Calculated properties

| formula | symmetry | case | functional | mean atomic volume [Å³ per atom] | lab value |
|---|---|---|---|---|---|
| δ-GaSe | P63mc | +1% uniaxial strain along [11-20] | MACE-MPA-0+D3(BJ) (machine-learned potential) | 25 | unstrained GaSe (P63mc): volume = 24.41 Å³/atom (diffraction) |